Calculations on CsInI4 (Cmmm) with DFT-r2SCAN yield a V/N of 51.9 A^3/atom. Measurements on CsInI4 (P21/c) find a volume of 47.41 Å³/atom (diffraction).